With r2SCAN+rVV10, we obtain for ordered NaCl0.5Br0.5 in R-3m a calculated band gap of 5.09 eV.
Calculations on NaTlSe2S in Cm with r2SCAN meta-GGA (remark: doubtful) yield a hole mass (harmonic mean over directions) of 2.110 m_e.
With DFT (PBEsol), we obtain for ordered Ba0.2Ca0.8O in C2/m (on the lattice of BaSr4O5) a calculated smallest direct gap of 3.213 eV.
Calculations on ordered NaGa0.5Al0.5O2 in I-4 with HSE06 hybrid DFT yield a calculated band gap of 5.28 eV.
Calculations on scheelite-type yttrium vanadate (-3% biaxial strain in the (100) plane) with DFT (PBEsol) yield a volume of 11.3 Å³ per atom. When unstrained YVO4 (I41/amd) is measured, the volume is 13.28 Å³/atom (diffraction).
Calculations on Sc3AsS2 in P-3m1 with r2SCAN meta-GGA yield a volume of 18.6 Å³ per atom.
Calculations on the La-Pd-Au compound LaPd3Au2 in P6/mmm with AM05 yield a density of states within about 0.4 eV of the Fermi level of 0.432 states/eV per atom.
Calculations on ordered In0.5Ga0.5Sb0.75As0.25 in P3m1 (-3% biaxial strain in the (0001) plane) with DFT (PBEsol) yield a density of states within about 0.2 eV of the Fermi level of 0.112 states/eV per atom, an energy relative to the unstrained cell of 18.00 meV/atom and a mean in-plane stress, positive in tension of -3.290 GPa.
Calculations on Al4N2PSb in Pm (+0.5% uniaxial strain along [001]) with MGGAC yield a calculated band gap of 0.00 eV.
With HSE06 hybrid DFT, we obtain for PdSe2 (palladium diselenide) in P21/c (-2% biaxial strain in the (001) plane) a calculated smallest direct gap of 1.101 eV.
Calculations on strontium titanium ruthenium oxide (Sr2TiRuO6) in I4/m (at 5 GPa) with DFT (PBEsol) yield a lowest optical phonon at the zone centre (negative if imaginary) of 32.88 cm⁻¹.
Calculations on ordered CsCaAs0.5P0.5 in P4mm with mBEEF (remark: doubtful) yield a hole mass (harmonic mean over directions) of 1.441 m_e.
With r2SCAN meta-GGA, we obtain for the Sr-Cu-Zn compound Sr2CuZn in R3m a density of states within about 0.2 eV of the Fermi level of 0.662 states/eV per atom and a mean Fermi velocity of 5.231 10⁵ m/s.
With HISS, we obtain for CdRhNiHg in F-43m a Poisson's ratio (Hill average) of 0.333, a longitudinal speed of sound in a polycrystal of 4.201 km/s, a transverse speed of sound in a polycrystal of 2.100 km/s and an elastic Debye temperature of 280.6 K.
Calculations on AlBAs2 in P-4m2 (-0.75% biaxial strain in the (001) plane) with HSE06 hybrid DFT yield a calculated smallest direct gap of 1.213 eV, an energy relative to the unstrained cell of 1.207 meV/atom and a mean in-plane stress, positive in tension of -1.453 GPa.
With DFT (PBEsol), we obtain for ordered CuIn0.5Ga0.5Te2 in I-4 (remark: doubtful) a static permittivity of 16.2.